Computed values

Ga6Se5S in Cm
functional: PBE+D3(BJ)
CBM effective mass: 0.12 m_0

As$_2$Se$_3$ in C2/m, No. 12, +1% uniaxial strain parallel to [001]
functional: PBE+D3(BJ)
CBM effective mass: 0.21 m_0
lab value: unstrained As2Se3 (phase not stated): electron mass 0.36 m_e

ZnMg$_5$O$_6$ in C2/m, No. 12, +1.2% biaxial strain parallel to (001)
functional: GGA-PBEsol
mean atomic volume: 9.5 Å³/atom

Ti$_2$ZrN$_3$ in Immm, No. 71, -1% uniaxial strain parallel to [010]
functional: optB88-vdW
mean atomic volume: 10.5 Å³/atom

Ga3Al3NP5 in Cm, +3% uniaxial strain along [010], other dimensions held
functional: GFN1-xTB (tight binding)
E$_{strain}$: 6.753 meV atom⁻¹
uniaxial stress (+ tensile, − compressive): 3.438 GPa

zinc blende HgS
functional: MACE-MPA-0 (machine-learned potential)
mean atomic volume: 27.1 Å³/atom
lab value: volume 25.05 Å³/atom (diffraction)

AlH$_3$ in R$\bar{3}$c, No. 167
functional: GGA-PBE
remark: doubtful
unit cell dimension a: 4.491 Å
lab value: a = 4.449, c = 11.804 Å (powder)

PdPtSe$_4$ in P2$_1$/c, No. 14, -0.5% biaxial strain parallel to (001)
functional: rev-vdW-DF2
E$_{strain}$: 0.445 meV atom⁻¹
average in-plane normal stress (+ tensile, − compressive): -0.592 GPa

HfZr2O6 in C2, -1.2% uniaxial strain along [100]
functional: GGA-PBEsol
remark: doubtful
directional harmonic mean hole mass ⟨1/m$_h$*⟩⁻¹: 2.417 m_0

Ti$_2$LaKO$_6$ in Amm2, No. 38
functional: HSEsol
calculated E$_g$^dir: 3.920 eV

Al5P3As2 in R3m
functional: GFN1-xTB (tight binding)
elastic stiffness coefficient c$_{44}$: 29.67 GPa

Hg$_2$SrSi$_2$ in Imm2, No. 44, -1.2% biaxial strain parallel to (001)
functional: GGA-PBE
longest Si bond length in the first coordination shell: 2.743 Å
relative change in the (001) interplanar spacing: 0.763 %

GaScSi$_2$O$_7$ in C2, No. 5
functional: GGA-PBEsol
density ρ: 3.923 g/cm^3
average distance from each atom to its closest neighbor: 1.706 Å
unit cell dimension a: 6.331 Å
b lattice parameter: 8.307 Å
lattice constant c: 4.654 Å
β (conventional cell): 102.0 °

ReCrO$_6$ in P4/mmm, No. 123, 10 GPa
functional: GGA-PBEsol
density of states at the Fermi energy: 0.283 states/eV per atom

Zr$_2$PbBaO$_6$ in I$\bar{4}$2m, No. 121
functional: revTPSS
remark: doubtful: it includes the strain energy of another functional's geometry
formation energy from the elements: -2.93 eV per atom

LiPS$_3$ in C2/m, No. 12, +2% uniaxial strain parallel to [010]
functional: SevenNet-l3i5+D3(BJ) (machine-learned potential)
E$_{strain}$: 0.683 meV atom⁻¹
uniaxial stress (+ tensile, − compressive): 0.555 GPa